Calculated properties

At the PBE level, CeS in Fm-3m shows a volume of 23 Å³/atom. Experimentally, it has a volume of 24.11 Å³/atom (diffraction).

At the vdW-DF2 level, pseudowollastonite-type SrSiO3 shows a lattice constant a of 12.552 Å, a lattice constant b of 7.272 Å, a lattice constant c of 11.107 Å and a cell angle β of 111.48 degrees. As measured, it has a = 12.305, b = 7.129, c = 10.861 Å (single crystal, single-crystal diffraction, on the paper's own axes).

At the r2SCAN level, L12 Mn3Ir in Pm-3m shows a lattice constant a of 3.817 Å. Experimentally, Mn3Ir (Pm-3m) has a = 3.78 Å (L12 (AuCu3 type)).

According to HSE06, NaB3O5 in P21/c has a volume of 11 Å³/atom. As measured, NaB3O5 (P21/c) has a volume of 11.12 Å³/atom (diffraction).

According to PBE0, PtSe2 in P-3m1 (remark: it relaxed far from the starting structure) has a calculated band gap of 2.2 eV. Experimentally, PtSe2 (1T, P-3m1) has a band gap of 0.62 eV (film, bilayer, scanning tunneling spectroscopy).

According to HSEsol, trigonal Te in P3121 has a lattice constant a of 4.451 Å and a lattice constant c of 5.859 Å. Measurements on it find a = 4.457, c = 5.926 Å (hexagonal A8).

At the HSEsol level, Na2SO3 in P-3 shows a calculated band gap of 6.4 eV.

At the HSE06 level, TbVO4 in I41/amd (remark: 4f levels left out) shows a calculated band gap of 4.6 eV.

At the G0W0@HSE06 level, tetragonal CsAuI3 perovskite in I4/mmm (r2SCAN+rVV10 optimized structure) shows a calculated band gap of 0.9 eV. Experimentally, it has an optical gap of 1.31 eV (distorted perovskite, optical reflectivity).

According to RPBE, alpha-Sc has a spin moment of Sc of 0.31 μB.

According to BLYP, Pd2ZrGa in Fm-3m has a lattice constant a of 6.569 Å. In experiments on Pd2ZrGa (Fm-3m), a = 6.375 Å (polycrystal, powder XRD).

At the PBE0 level, MgFe2O4 in Imma shows a highest phonon at Γ with LO-TO splitting of 739 cm⁻¹.